Computed values

BiInBr6, sheet, +4.8% biaxial strain in its plane; PET-MAD-S 1.6+D3(BJ) (machine-learned potential) (remark: without LO-TO splitting); ω_max(Γ) 189 cm^-1
alpha-cristobalite O2Si (space group P4_12_12, no. 92); GW (G₀W₀@PBE); calculated energy gap 8.7 eV [measured: O2Si (amorphous, fused silica): band gap 9.0 eV (298 K)]
C3PbSi3Sn (space group P3m1, no. 156); GGA-PBEsol (remark: doubtful: it includes the strain energy of another functional's geometry); E_form 0.0 eV/atom
Ge2NiPt3Si2 (space group Pm, no. 6); GGA-PBEsol; mean density of states in a window of roughly ±0.2 eV centred on EF 0.270 states/eV per atom
BiI2S2Sb (space group Pmn2_1, no. 31), +0.5% uniaxial strain along [100]; HSE06+D3(BJ); calculated direct gap Eg,dir 2.351 eV
Hf3P2S3 (space group P-62m, no. 189), -3% biaxial strain in the (0001) plane; GGA-PBE; calculated energy gap 0.0 eV
Co6Ge3Si3Ti (space group P6mm, no. 183); GGA-PBEsol; E_form -0.5 eV/atom
β′-AgZn (space group Pm-3m, no. 221); vdW-DF-C09; cell volume per atom 15 Å³/atom [measured: volume 15.72 Å³/atom (diffraction)]
BiS2Tl (space group R-3m, no. 166), at 1 GPa; BLYP; cell volume per atom 29 Å³/atom [measured: BiS2Tl (R-3m) at ambient pressure: volume 26.59 Å³/atom (295 K, diffraction)]
CuPt-ordered GaInSb2, +2% uniaxial strain along [0001], other dimensions held; GGA-PBE; strain energy Es 3.146 meV per atom; uniaxial normal stress (compression negative) 1.555 GPa
N4Sn3 (space group I-43d, no. 220); GGA-PBE; calculated energy gap 0.3 eV [measured: N4Sn3 (γ, spinel, Fd-3m): band gap 1.55 eV]
O6Pb2SnZr (space group P4/mmm, no. 123); GGA-PBE; cell volume per atom 14 Å³/atom
AgCl2Li (space group R-3m, no. 166); PET-OMat-S (machine-learned potential); elastic stiffness constant C44 1.45 GPa
MgO3Zn2 (space group Cmc2_1, no. 36), -3% uniaxial strain along [010], other dimensions held; GGA-PBEsol; avg. NN distance rNN 1.950 Å; shortest Zn–neighbor distance in the first coordination shell 1.952 Å; distance from zinc to the furthest atom in its first coordination sphere 1.968 Å
MoSeTe (space group P-6m2); HSE06@PBE; calculated energy gap 0.8 eV
SnSi5 (space group Imm2); GGA-PBEsol (remark: without LO-TO splitting); ω_max(Γ) 496 cm^-1
Li4O5Te (space group P-1, no. 2), -1.5% biaxial strain in the (010) plane; PW91; electron band mass 0.69 m₀
B2 RhTi; WC; E_form -0.7 eV/atom [measured: RhTi (phase not stated): formation enthalpy -143 kJ/mol (calorimetry at 1400 K, high-temperature mixing calorimetry)]
CoTe2Zn (space group R3m, no. 160), +3% uniaxial strain along [1-100]; GGA-PBE; mean density of states in a window of roughly ±0.2 eV centred on EF 0.526 states/eV per atom; mean magnitude of the group velocity on the Fermi surface 3.526 10⁵ m/s; degree of spin polarisation around EF -10.84 %; largest atomic spin magnetic moment 1.756 μ_B
HfZrCSe (space group R3m), -2.4% biaxial strain in the (0001) plane; GGA-PBEsol; strain energy Es 18.71 meV per atom; direction-averaged in-plane stress σip (positive for tension) -7.824 GPa
Cu3Au-type Cu3Pt; r²SCAN; elastic stiffness constant C44 92.32 GPa; ν_VRH 0.354; longitudinal wave velocity of the polycrystalline aggregate 4.621 km s⁻¹; isotropic aggregate VS 2.196 km s⁻¹; Debye temperature derived from elastic moduli 316.9 K
N2NbTa (space group P-6m2, no. 187); PET-MAD-S 1.6 (machine-learned potential); cell volume per atom 11 Å³/atom
FePt3 (space group P4/mmm, no. 123); r²SCAN; mean density of states in a window of roughly ±0.4 eV centred on EF 0.707 states/eV per atom; largest atomic spin magnetic moment 3.532 μ_B [measured: FePt3 (Pm-3m): ordered moment 3.3 μB (for Fe, in the phase with alternating ferromagnetic (110) sheets, on a bulk sample)]
GaInO6Sc2 (space group Cm, no. 8), +1.5% uniaxial strain along [010]; GGA-PBE (remark: doubtful); orientationally averaged effective hole mass (harmonic average) 1.657 m₀
BaSrZr2O6 (space group Fm-3m), at 8 GPa; GGA-PBE (remark: doubtful); orientationally averaged effective hole mass (harmonic average) 1.249 m₀
Cu2TaZr (space group P4mm, no. 99), +2% biaxial strain in the (001) plane; EAM (force field); strain energy Es 4.109 meV per atom; direction-averaged in-plane stress σip (positive for tension) 2.245 GPa
CoFe2Ni (space group P2/m, no. 10), +2% uniaxial strain along [010], other dimensions held; EAM (force field); strain energy Es 4.045 meV per atom; uniaxial normal stress (compression negative) 5.580 GPa
Pt3Ge2 (space group Cmcm), +2.4% uniaxial strain along [010]; GGA-PBEsol; calculated energy gap 0.0 eV
wolframite-type O4ScTa; GGA-PBE; average distance from the Sc site to its 8 nearest neighbors 2.417 Å
HfN6Nb5 (space group P-6m2, no. 187); GGA-PBEsol; density ρ 9.547 g cm⁻³; avg. NN distance rNN 2.191 Å; unit-cell parameter a 2.976 Å; c-axis lattice parameter 16.49 Å; average distance from the Nb site to its 6 nearest neighbors 2.193 Å
Cl6Cs4Zn (space group Im-3m, no. 229), at 3 GPa; GGA-PBEsol; calculated energy gap 4.0 eV
InGaO3 (space group R3c), +1.6% uniaxial strain along [11-20], other dimensions held; GGA-PBEsol; lowest ω_opt(Γ) (< 0 if imaginary) 129.9 cm^-1